| compound | space group | method | result | experiment |
|---|---|---|---|---|
| Zr5Ba4O14 | No. 65 | DFT-r2SCAN | volume per atom 14.7 Å^3/atom | - |
| AgIBr | Cmce | r2SCAN+rVV10 | net spin moment 0.00 μB per atom | - |
| wurtzite GaP | P63mc | evGW0 | calculated energy gap 2.42 eV | GaP (wurtzite, P63mc): band gap = 2.13 eV (nanostructure, 4 K) |
| VLi2Br2Cl2 | No. 65 | DFT-r2SCAN | maximum local magnetic moment 2.47 μ_B; magnetic polarization J 0.00 T; lowest energy among non-FM spin configurations, referenced to FM -25 meV per magnetic atom | - |
| AlNi4Si | No. 187 | DFT-r2SCAN | enthalpy of formation -0.47 eV per atom | - |
| PdNiF4 | No. 14 | DFT-r2SCAN | maximum local magnetic moment 1.68 μ_B; magnetic polarization J 0.00 T; lowest energy among non-FM spin configurations, referenced to FM -55 meV per magnetic atom | - |
| AgMgAs | No. 216 | DFT-PBE | enthalpy of formation -0.32 eV per atom | - |
| Cd2SnS4 | Imma | r2SCAN+rVV10 | net spin moment 0.00 μB per atom | - |
| antimony telluroiodide | No. 12 | r2SCAN+D4 | volumetric mass density 5.74 g/cm³; energy above the lowest-energy combination of other phases -24 meV per atom | SbTeI (orthorhombic): density = 5.96 g/cm³ (X-ray density) |
| BaBPO5 | P3121 | DD-r2SCANH with spin-orbit coupling | DD-r²SCANH direct–fundamental gap difference Eg,dir − Eg 0.00 eV | - |
| AcAsOSe2 | No. 11 | DFT-r2SCAN | volume per atom 25.1 Å^3/atom | - |
| nickel dioxide | No. 64 | r2SCAN+rVV10 | volume per atom 9.8 Å^3/atom | - |
| KRb5S3 | No. 62 | r2SCAN+rVV10 | volumetric mass density 3.12 g/cm³; energy above the lowest-energy combination of other phases 0 meV per atom; E_coh per atom 2.83 eV per atom | - |
| Na2CoF6 | P21/c | r2SCAN+U | volume per atom 12.8 Å^3/atom | - |
| MnPdZnAl | F-43m | DFT-r2SCAN | net spin moment 0.98 μB per atom | - |
| CoK2O2 | No. 63 | a learned potential, on a structure that the potential relaxed and DFT didn't | mean atomic volume of the structure optimised with a machine-learned potential and not with DFT 17.86 Å^3/atom; energy of formation ΔEf from a machine-learned interatomic potential at the geometry optimized with that potential rather than DFT -1.252 eV per atom; machine-learned force field energy above the hull of competing phases (MLFF-optimised geometry, not optimised by DFT) 137 meV per atom | - |
| silver hexafluorotantalate | No. 148 | r2SCAN+U | net spin moment 0.00 μB per atom | - |
| Cs3VAs2 | C2/c | r2SCAN+rVV10 | volume per atom 38.0 Å^3/atom | - |
| scheelite-type PbWO4 | I41/a | r2SCAN+rVV10 | volumetric mass density 8.52 g/cm³; energy above the lowest-energy combination of other phases -74 meV per atom; E_coh per atom 5.92 eV per atom | density = 8.23 g/cm³ (scheelite, single crystal, X-ray density, X-ray diffraction) |
| AuNi4Eu | No. 216 | r2SCAN+U, with Eu²⁺ and U = 5 eV | r2SCAN+U energy of the lowest unoccupied 4f state 9.0 eV; top of the occupied 4f states (r2SCAN+U) -0.4 eV | - |
| ordered Ba0.5Ca0.5ZrO3 | No. 155 | DFT-HSE06 | calculated energy gap 5.18 eV | - |
| AlPS4 | I-4 | r2SCAN+rVV10 | volume per atom 22.1 Å^3/atom | AlPS4 (P222): volume = 23.99 Å³/atom (diffraction) |
| Zn(NO3)2·2H2O | P21/c | r2SCAN+rVV10 | net spin moment 0.00 μB per atom | - |
| CaRbI3 | No. 62 | r2SCAN+rVV10 | volume per atom 40.8 Å^3/atom | - |